indium(II) selenide (R3m, #160) / HSE06@PBE / calculated bandgap: 0.90 eV [experiment: band gap 1.25 eV (γ, single crystal, 298 K, PL peak energy, exfoliated multilayer flake about 20 nm thick, photoluminescence)]
MgZnO2 (C2/m, #12) / r2SCAN / calculated bandgap: 2.96 eV [experiment: MgZnO2 (alloy, P63mc): band gap 4.5 eV (film)]
Y2SiGeO7 (Cm) / PBEsol / calculated bandgap: 4.47 eV
MgHfRe2Fe2 (Pm, #6) / AM05 / calculated bandgap: 0.00 eV
calcium carbonate (Pnma, #62) / HSE06@PBE / calculated bandgap: 7.01 eV
RuCo2 (P-3m1, #164), (0001) face, slab thickness = 18.3 Å / PBEsol (remark: not the ground state) / calculated bandgap: 0.00 eV
ScVAlAs (Pmn21, #31), (100) face, slab thickness = 5.6 Å / PBEsol / calculated bandgap: 0.00 eV
PdTa2S5Se (Cm, #8), two-dimensional crystal, 1-layer / PBE+D3(BJ) / calculated bandgap: 0.00 eV
hexagonal vanadium disilicide, (0001) face, slab thickness = 10.6 Å / PBE / calculated bandgap: 0.00 eV [experiment: bulk VSi2 (P6222): band gap 0 eV (a metal, no gap)]
Heusler VMn2Al (Fm-3m, #225), (110) face, slab thickness = 6.1 Å / r2SCAN (remark: doubtful) / calculated bandgap: 0.00 eV
1T-hafnium(IV) sulfide (P-3m1, #164), two-dimensional crystal, 1-layer / HSE06@PBE / calculated bandgap: 2.13 eV [experiment: bulk HfS2 (CdI2-type layered hexagonal, P-3m1): band gap 2.01 eV (single crystal, 300 K, optical absorption)]
RuIrO4 (Cmmm, #65) / r2SCAN / calculated bandgap: 0.00 eV
Sb4Se5S, sheet / PBE0@PBE / calculated bandgap: 1.52 eV
In3GaN4 (Cm, #8), (010) face, slab thickness = 3.4 Å / HSEsol / calculated bandgap: 2.17 eV
Mg2SnZn3S3Se3 (P31m, #157), (10-10) face, slab thickness = 18.1 Å / HSE06@PBE / calculated bandgap: 1.93 eV
MnFe6 (C2/m), (100) surface, 8.7 Å film / PBEsol / calculated bandgap: 0.00 eV
Ga2Al2SbAs3 (Cm, #8) / PBE / calculated bandgap: 0.36 eV
Ti3SnS8 (P-3m1, #164), two-dimensional crystal, thickness of 2 layers / PBE+rVV10L / calculated bandgap: 0.00 eV
wurtzite gallium monophosphide, (10-10) face, slab thickness = 6.7 Å / PBE / calculated bandgap: 1.56 eV [experiment: GaP (wurtzite, P63mc): band gap 2.13 eV (nanostructure, 4 K)]
strontium sulphite (P21/m, #11) / PBEsol / calculated bandgap: 4.31 eV
CoCu5S8 (R-3m, #166) / r2SCAN / calculated bandgap: 0.00 eV
Al4Co (P-1, #2) / PBEsol / calculated bandgap: 0.00 eV
rosiaite-type calcium metaantimonate, (11-20) face, slab thickness = 5.3 Å / PBEsol / calculated bandgap: 1.84 eV [experiment: bulk CaSb2O6 (layered structure, P-31m): band gap 3.6 eV]
indium metal (Fm-3m, #225), (111) face, slab thickness = 10.7 Å / PBE / calculated bandgap: 0.00 eV [experiment: bulk In (phase not stated): band gap 0 eV (a metal, no gap)]
alpha-quartz silicon(IV) oxide (P3121, #152), (0001) face, slab thickness = 12.7 Å / PBEsol / calculated bandgap: 3.79 eV [experiment: bulk SiO2 (hexagonal, P3121): band gap 8.9 eV (direct)]
Nb2W2S5TeSe2 (Pm) / PBE+D3(BJ) / calculated bandgap: 0.00 eV
Ru2FeSi (Fm-3m, #225), (110) face, slab thickness = 4.2 Å / r2SCAN / calculated bandgap: 0.00 eV
Rh2S3, (0001) film, about 8 Å thick, with In for the outermost Rh / PBE / calculated bandgap: 1.01 eV
SbTaSe4 (Cm, #8), two-dimensional crystal, thickness of 3 layers / LDA / calculated bandgap: 0.00 eV
Y3Sb2P (Immm, #71) / r²SCAN+rVV10 / calculated bandgap: 0.00 eV
wurtzite CdSe (P63mc), (11-20) surface, 8.6 Å film / PBEsol / calculated bandgap: 1.56 eV [experiment: bulk CdSe (P63mc): band gap 1.73 eV (bulk)]
In2PBr (Pmn21), (100) surface, 4.1 Å film / PBEsol+D3(BJ) / calculated bandgap: 1.22 eV